DFT results

According to DFT (PBEsol), Zr3PbSrO8 (Cm) has a calculated band gap of 3.3 eV. At the HSEsol level, Cr2NbWC3 (Cm) shows a calculated band gap of 0.0 eV. At the WC level, the Zn2OS (1 1 0) surface (I-42d) (d_slab = 8.7 Å) shows a calculated band gap of 1.8 eV. Experimentally, ZnO0.5S0.5 (alloy) has a band gap of 2.6 eV (films by pulsed laser deposition and ALD). According to BEEF-vdW, the (010) surface of MoRuGe4 (P21/m) (3.5 Å film) has a calculated band gap of 0.0 eV. According to DFT-LDA, the (100) surface of SrCu2AsSb (P4/nmm) (8.8 Å film) has a calculated band gap of 0.0 eV. At the DFT (PBEsol) level, Au7CdAg2 (C2/m) shows a calculated band gap of 0.0 eV. At the HSE06 hybrid DFT level, NiPtCo2Fe2 (P-3m1) shows a calculated band gap of 0.0 eV. At the r²SCAN+D3(BJ) level, Nb2PtSe6 (C2/m) shows a calculated band gap of 0.0 eV. According to HSEsol, the (101) surface of CaIr2Zn4 (I4/mmm) (8.2 Å film) has a calculated band gap of 0.0 eV. According to HSE06 hybrid DFT, the (010) surface of HfTi2N2 (Immm) (4.1 Å film) has a calculated band gap of 0.0 eV. At the HSE06 hybrid DFT level, the SnAu2 (1 1 0) surface (I4/mmm) (d_slab = 13.1 Å) shows a calculated band gap of 0.0 eV. At the HSE06 hybrid DFT level, the AlZnV4C2 (11-20) surface (P-6m2) (d_slab = 5.8 Å) shows a calculated band gap of 0.0 eV. According to r²SCAN+D3(BJ), the (010) surface of Sr2Zn3O5 (Immm) (4.2 Å film) has a calculated band gap of 2.3 eV. At the DFT (PBEsol) level, the (010) surface of Fe2C (Pbcm) (9.7 Å film) shows a calculated band gap of 0.0 eV. According to r²SCAN+D3(BJ)-ATM, the Ir2TiScLa (1 0 0) surface (I-4m2) (d_slab = 4.3 Å) has a calculated band gap of 0.0 eV. According to HSE06 hybrid DFT, gallium(II) sulfide (Pnnm) has a calculated band gap of 2.6 eV. Measurements on GaS (beta polytype, hexagonal, P63/mmc) find a band gap of 2.59 eV (77 K). At the HSEsol level, Fe5MnNi6 (Cm) shows a calculated band gap of 0.0 eV. At the r2SCAN meta-GGA level, a (100)-oriented film of NiPdP (slab thickness of about 14 Å, indexed in the ordered cell, Ni atoms nearest the surface replaced with Co) shows a calculated band gap of 0.0 eV. At the HSE06 hybrid DFT level, SnSi4C2Ge3 (Imm2) shows a calculated band gap of 0.0 eV. According to HSE06 hybrid DFT, the Pt5Rh (1 1 0) surface (P4/mmm) (d_slab = 7.8 Å) has a calculated band gap of 0.0 eV. At the mBEEF level, Mg5VO6 (C2/m) shows a calculated band gap of 2.0 eV. According to r2SCAN meta-GGA, CdTa4C2P (Amm2) has a calculated band gap of 0.0 eV. At the DFT (PBEsol) level, the (110) surface of Ru4CoAl5 (P4/mmm) (4.2 Å film) shows a calculated band gap of 0.0 eV. At the vdW-DF-cx level, the Zn2Cu4Y (1 0 0) surface (I4/mmm) (d_slab = 6.4 Å) shows a calculated band gap of 0.0 eV. According to r²SCAN+SOC, InZrTe (I4/mmm) has a calculated band gap of 0.0 eV. According to HSE06 hybrid DFT, RhCaSb2 (P4/nmm) has a calculated band gap of 0.0 eV. According to GW (G0W0@HSE06), AgPt2Se3 (P-3m1) (remark: doubtful) has a calculated band gap of 0.4 eV. At the HSE12 level, the SnRhIrLaP (1 0 0) surface (P4/nmm) (d_slab = 4.1 Å) shows a calculated band gap of 0.0 eV. According to HISS+SOC, the (10-10) surface of Sr3P2 (P-3m1) (4.4 Å film) has a calculated band gap of 0.0 eV. According to HSE06 hybrid DFT, the (100) surface of Ni2ZrGe2 (P4/nmm) (7.6 Å film) has a calculated band gap of 0.0 eV. At the DFT-LDA level, the (101) surface of Ag7Cu3 (P4/mmm) (8.5 Å film) shows a calculated band gap of 0.0 eV. At the DFT (PBEsol) level, the TiSiGe (0 0 1) surface (P2/c) (d_slab = 8.4 Å) shows a calculated band gap of 0.0 eV.